First-principles data

PBEsol+DMFT gives ZrNbRu (space group I4mm, No. 107) a calculated Eg of 0.00 eV.
HSE06 gives gamma-triphosphorus pentanitride a calculated Eg of 4.15 eV. Measurements on P3N5 (amorphous) find an optical gap of 5.1 eV (film, approximate value).
DD-PBE0+SOC predicts that SnBr2 (stannous bromide) (space group C2/m, No. 12) (+0.75% uniaxial strain along [100]) has a calculated Eg of 2.66 eV. In experiments on unstrained SnBr2 (Pnma), the band gap is 3.5 eV (single crystal, 300 K, optical absorption).
HSE06 gives Mn2B (space group I4/mcm) (on the lattice of Co2B) a calculated Eg of 0.00 eV. In the lab, unstrained Mn2B (phase not stated) shows a band gap of 0 eV (a metal, no gap).
MS-PBEl predicts that PdCo2InSb (space group P3m1, No. 156) has a calculated Eg of 0.00 eV.
r2SCAN gives Ga2Al2PSb3 (space group Amm2) a calculated Eg of 0.00 eV.
mTASK gives GaBiO4 (space group Cmmm, No. 65) a calculated Eg of 0.36 eV.
r2SCAN-L gives WP2 (tungsten diphosphide) (space group Cmc2_1, No. 36) (+2.25% shear strain between [010] and [100]) a calculated Eg of 0.00 eV. Experiment gives unstrained WP2 (Cmc21) a band gap of 0 eV (a metal, no gap).
PBEsol predicts that ordered CdI0.5Cl2.5 (space group C2, No. 5) has a calculated Eg of 2.33 eV.
HISS predicts that TaW5 (space group Cmmm, No. 65) (-3.6% uniaxial strain along [001], other dimensions held) has a calculated Eg of 0.00 eV.
QSGW predicts that MgAl2Se4 (space group I-42m, No. 121) (-1.5% biaxial strain in the (001) plane) has a calculated Eg of 4.08 eV.
HSE06 gives ZnHfN2 (space group I41/amd) a calculated Eg of 1.77 eV.